Simulation summary

At the DFT (PBEsol) level, BaYAgTe3 (space group Cmcm) shows a cell volume per atom of 30.9 Å3/atom. As measured, it has a volume of 31.42 Å³/atom (diffraction).

According to optB88-vdW, CaLaPt2As2 (space group P-3m1) has a cell volume per atom of 22.5 Å3/atom.

According to DFT (PBEsol), BaSi4O9 (space group P-6c2) has a cell volume per atom of 12.3 Å3/atom.

At the r2SCAN+SOC level, NbC (space group Cmcm) shows a cell volume per atom of 12.4 Å3/atom. Experimentally, NbC (Fm-3m) has a volume of 11.16 Å³/atom (diffraction).